compound & space group & case & experimental value & method & remark & result \\
\hline
B3 Re7 & P6$_3$mc & W at the Re position (W$_{Re}$) (site 3 of 3), x_W = 3.57% & - & GGA-PBEsol & - & lattice parameter a 7.489 angstrom; c 4.892 angstrom; average distance from the impurity site to the 2 nearest atoms 2.278 angstrom; relative change in mean atomic volume 0.225 % \\
Nb2 P3 Ta1 & Cm & neutral vacant Ta site (Va$_{Ta}$) (site 1 of 2), calculated in a cell of 36 atoms & - & GGA-PBEsol & - & computed energy separation between the highest filled and lowest empty states 0.000 eV \\
ordered In$_{0.4}$Ga$_{0.6}$As & R3m & - & - & PET-OMAD-S (machine-learned potential) & - & average volume per atom 24.9 Å3/atom \\
ordered Ge$_{0.625}$Si$_{0.375}$ & Pmm2 & - & - & r²SCAN & - & lattice parameter a 3.945 angstrom; length of lattice vector b 7.893 angstrom; c 5.567 angstrom \\
wurtzite magnesium telluride & - & (10$\bar{1}$0) slab, 7.9 Å thick layer & - & PBE+D3(BJ) & - & electron affinity 3.21 eV \\
gallium(II) selenide & P$\bar{6}$m2 & freestanding sheet, 3L & GaSe (P-6m2): optical gap 2.4 eV (film, 2 layers, photoluminescence) & PBE+D3(BJ) & - & computed electronic band gap 1.24 eV \\
Ga1 In1 Te5 & I$\bar{4}$ & - & - & DFT-LDA & - & computed direct gap E$_g$,dir 0.722 eV \\
hexagonal GdH$_3$O$_3$ & - & - & a = 6.3, c = 3.61 Å (hexagonal), density 5.56 g/cm³ & GGA-PBE & - & lattice parameter a 6.415 angstrom; c 3.621 angstrom; mass density 5.359 g/cm^3; average nearest-neighbor distance 1.187 angstrom; closest atom–atom distance 0.974 angstrom \\
trigonal iron thiogallate & - & freestanding sheet, 2L & - & DFT-LDA & - & magnetization M 0.54 μ_B/atom \\
ordered MgS$_{0.8}$Te$_{0.2}$ & I$\bar{4}$m2 & (1 0 0) slab, 6.2 Å thick layer & - & HSE & - & computed electronic band gap 2.69 eV \\
calcium copper oxychloride & I4/mmm & (1 0 0) slab, 5.7 Å thick layer & - & GGA-PBEsol & - & work function φ 4.65 eV \\
ZrAsBr & P3m1 & sheet, 2 layers & - & optB88-vdW & doubtful & electron affinity 3.85 eV \\
Al4 C4 Th1 & I4/m & neutral vacant Al site (Va$_{Al}$), calculated in a cell of 27 atoms & - & r²SCAN & - & average outward breathing displacement of the defect's nearest neighbours 0.111 angstrom; maximum atomic displacement in the host lattice 0.228 angstrom \\
ordered CdS$_{0.5}$Se$_{0.5}$ & R$\bar{3}$m & - & - & GGA-PBEsol & doubtful & density of states within about 0.2 eV of the Fermi energy 0.134 states/eV per atom \\
Mo1 N2 V1 & P$\bar{3}$m1 & (10$\bar{1}$0) slab, 4.9 Å thick layer & - & GGA-PBE & - & computed electronic band gap 0.00 eV \\
WMo2S3Se3 & Cm & sheet, 1 layer & - & rev-vdW-DF2 & doubtful & electron affinity 3.72 eV \\
AuHO2 & Pmn21 & sheet, 3 layers & - & HSE06@PBE & doubtful & electron affinity 5.02 eV \\
RuNi3 & Pmmn & (001) surface, 8.6 Å film & - & GGA-PBEsol & - & work function φ 5.01 eV \\
Cu1 Pt1 Sn2 & Pnnm & (0 1 0) slab, 10.7 Å thick layer & - & GGA-PBE & - & surface energy γ 0.83 J m⁻² \\
Co2 Fe1 & P$\bar{3}$m1 & (0001) slab, 12.3 Å thick layer & - & GGA-PBE & - & density of states within about 0.2 eV of the Fermi energy 1.267 states/eV per atom; spin polarisation of the electronic states near the Fermi level -71.85 %; largest local magnetic moment (spin contribution) 2.485 μ_B \\
Pt1 Te1 & R$\bar{3}$m & Sb at the Te position (Sb$_{Te}$), +1% (0001) epitaxial strain, dopant fraction 1/14 & - & PW91 & doubtful: it includes the strain energy of another functional's geometry & substitution energy E$_{sub}$ 0.12 eV \\
N2 S1 Ti2 & Cmc2$_1$ & - & - & GGA-PBE & - & static dielectric constant κ 14.9 \\
Heusler AuAgZn$_2$ & - & (1 1 0) slab, 8.8 Å thick layer & - & WC & - & density of states within about 0.2 eV of the Fermi energy 0.297 states/eV per atom \\
Mo1 O9 W2 & Cmmm & - & - & GGA-PBE & - & average distance from Mo to its 6 nearest neighbors 1.911 angstrom \\
GeSi5C2 & R3m & (11-20) surface, 8.2 Å film & - & PBE+D3 & - & work function φ 4.57 eV \\
Mg1 O4 Sn3 & Amm2 & freestanding sheet, 1-layer-thick film & - & PBE+D3(BJ) & - & computed electronic band gap 2.63 eV \\
Al4 N3 P1 & Amm2 & neutral interstitial N (N$_{i}$), calculated in a cell of 32 atoms & - & GGA-PBEsol & - & maximum atomic displacement in the host lattice 0.608 angstrom \\
Hf1 O4 Sn1 & Cmmm & (1 0 0) slab, 13.6 Å thick layer & - & HSE06@PBE & - & computed direct gap E$_g$,dir 3.286 eV \\
trisodium vanadate & I$\bar{4}$2m & (1 0 0) slab, 7.5 Å thick layer & - & DFT-LDA & doubtful: it includes the strain energy of another functional's geometry & surface energy γ 0.98 J m⁻² \\
Ag1 Cu2 Sn1 & - & (100)-oriented film, around 9 Å in thickness, indices relative to the ordered structure's axes & - & r²SCAN & - & work function φ 4.53 eV \\
Ba1 Pb1 & Cmcm & (0 1 0) slab, 6.5 Å thick layer & - & GGA-PBE & - & average nearest-neighbor distance 3.441 angstrom; vertical distance between the film's topmost and bottommost nuclei 3.256 angstrom; closest atom–atom distance 3.194 angstrom \\
Al1 Ga1 In1 P3 & P3m1 & (11$\bar{2}$0) slab, 5.9 Å thick layer & - & GGA-PBEsol & - & electron affinity 4.98 eV \\